BaCaYTaO6 [F-43m]; MACE-MPA-0 (machine-learned potential); average volume per atom 15.1 Å3/atom
RuVO₄ (ruthenium vanadium oxide) [Cmmm]; DFT (PBE); average volume per atom 10.2 Å3/atom
Zn₂HfSnO₆ (zinc hafnium tin oxide) [R3]; MACE-MPA-0 (machine-learned potential); frequency of the lowest Γ-point optical mode (negative values denote imaginary frequencies) 37.49 cm-1
Ba₆SnSiO₁₀ [I4̄2m]; rigid-ion Morse (force field); incompressibility 57 GPa
hcp Cd [P63/mmc], -2% biaxial strain in the (0001) plane; MACE-MPA-0 (machine-learned potential); E_strain 5.187 meV/atom; mean in-plane stress σ∥ (positive = tensile) -1.942 GPa
Sc₂ZrAs₂Se₂ [Pmmm]; PET-OMat-S (machine-learned potential); Hill shear modulus 39.71 GPa; Young's modulus E in the Hill approximation 102.7 GPa
LaKO₂ (lanthanum potassium oxide) [P6₃/mmc], under 0.5 GPa pressure; DFT (PBEsol); volumetric change -0.707 %
TaS₂ (tantalum sulfide) [R3̄m]; r2SCAN+rVV10 (remark: doubtful: it includes the strain energy of another functional's geometry); total energy per atom referenced to the 2H (trigonal prismatic) polymorph 20.98 meV/atom
PdNi3Si4 [Pm], +2.25% biaxial strain in the (100) plane; vdW-DF; mean density of states in a window of roughly ±0.2 eV centred on EF 0.321 states/eV per atom
cubic perovskite AlBiO₃; MACE-MPA-0 (machine-learned potential); average volume per atom 11.0 Å3/atom
NbP (niobium phosphide) [I4₁md], +1.5% biaxial (100) strain at constant perpendicular cell length; DFT (PBE); theoretical electronic band gap 0.00 eV [measured: unstrained NbP (I41md): band gap 0 eV (a metal, no gap)]
Sc₃AlN₄ (scandium aluminum nitride) [P4/mmm], -2.4% uniaxial strain parallel to [110]; DFT (PBEsol) (remark: without LO-TO splitting); highest-frequency Γ mode without LO–TO splitting 730 cm-1
K₂Ag₂SeTe [P4mm]; DFT (PBEsol); theoretical electronic band gap 0.51 eV
Li₂SmNd intermetallic [Fm3̄m]; DFT (PBEsol); magnetic moment per atom 2.87 μB/atom
Ti₃C₂ (titanium carbide) [P6₃/mmc], under 8 GPa pressure; DFT (PBEsol) (remark: doubtful); mean density of states in a window of roughly ±0.2 eV centred on EF 0.287 states/eV per atom
defect chalcopyrite ZnGa₂S₄, +1% strain along [100], no Poisson relaxation; HSE06@PBE; theoretical smallest valence-to-conduction band gap at the same k-point 3.410 eV
AlTaO4 [C2/m]; LAK (remark: doubtful: it includes the strain energy of another functional's geometry); relative energy E_rel (reference: Pbcn structure) 4.66 meV/atom
HfZrTi₂Si₈ (hafnium zirconium titanium silicide) [Cm], under 8 GPa pressure; DFT (PBE); length of lattice vector a 7.124 Å; b-axis lattice constant 7.144 Å; unit-cell edge length c 7.129 Å; calculated density 5.579 g/cm³; average nearest-neighbour interatomic distance 2.502 Å; d_min(Zr–first shell) 2.638 Å
Gd3Ni6Si4P2 [Immm]; PBE+U; maximum site-projected spin moment 6.910 μB
Mg₃Zn₅O₈ (magnesium zinc oxide) [C2]; r2SCAN meta-GGA; theoretical electronic band gap 2.16 eV
TiVS₄ (titanium vanadium sulfide), 2D sheet; DFT (PBEsol); theoretical electronic band gap 0.00 eV
Lu2Y [R-3m]; DFT (PBE); mean density of states in a window of roughly ±0.2 eV centred on EF 1.450 states/eV per atom; average vF 2.705 10⁵ m/s
PbI₂ (lead iodide) [P4₂/mnm]; PBE0@PBE; theoretical smallest valence-to-conduction band gap at the same k-point 3.522 eV [measured: PbI2 (hexagonal, P-3m1): band gap 2.32 eV (298 K)]
Tm₄FeS₆Se [Cm]; DFT (PBE); formation energy per atom -1.96 eV atom⁻¹